When W2IrNi (Pmm2) is calculated with HSE06, the polycrystalline shear wave velocity is 2.845 km/s and the Debye temperature (elastic) is 393.0 K.
When YCu4Al (F-43m) is calculated with PET-MAD-S 1.6 (machine-learned potential), the wavenumber of the lowest-lying optical phonon at the Brillouin zone centre (negative if imaginary) is 115.9 cm^-1.
We ran PBEsol on Ti3Nb2Cu (P4/mmm) and found that its wavenumber of the lowest-lying optical phonon at the Brillouin zone centre (negative if imaginary) is 82.43 cm^-1.
When MgRuGa (Pmmm) (+0.8% biaxial strain in the (100) plane) is calculated with HISS, the wavenumber of the lowest-lying optical phonon at the Brillouin zone centre (negative if imaginary) is 153.4 cm^-1.
We ran HSE06 on GeSi6C7 (I-4m2) (on the lattice of SnSi6C7) and found that its theoretical smallest valence-to-conduction band gap at the same k-point is 2.369 eV.
When Mg4RhAu (P4/mmm) is calculated with r²SCAN, the theoretical density is 6.198 g/cm3, the mean nearest-neighbour distance is 2.745 Å, the a-axis lattice constant is 3.273 Å, the unit cell dimension c is 9.930 Å and the ⟨d_NN⟩ (Au site, 8-fold coordination) is 2.794 Å.
We ran PBEsol on Ba2MgIn3 (Cm) (at 1 GPa) and found that its atomic volume is 30.7 Å³/atom.
We ran PBEsol on Ba2Sb2O7 (C2/m) and found that its Debye temperature (elastic) is 213.4 K.
We ran PBEsol on WZ indium monophosphide (-2.4% uniaxial strain along [11-20]) (remark: without LO-TO splitting) and found that its highest Γ-point phonon frequency is 330 cm^-1. As measured, unstrained InP (zinc blende, F-43m) has a highest zone-centre phonon of 305 cm⁻¹ (single crystal, 300 K, Raman scattering).
We ran SOGGA on Ta2W4Ti (R-3m) and found that its atomic volume is 16.1 Å³/atom.
When La3Y2Si2O12 (C2/m) is calculated with optB88-vdW, the electronic density of states near the Fermi level (within about 0.4 eV) is 0.562 states/eV per atom.
When VMo3N4 (P-3m1) is calculated with HSE06, the second-order elastic constant C33 is 843.7 GPa, the second-order elastic constant C44 is 269.3 GPa, the VRH Poisson's ratio is 0.227, the longitudinal wave velocity of the polycrystalline aggregate is 9.179 km/s, the polycrystalline shear wave velocity is 5.455 km/s and the Debye temperature (elastic) is 850.5 K.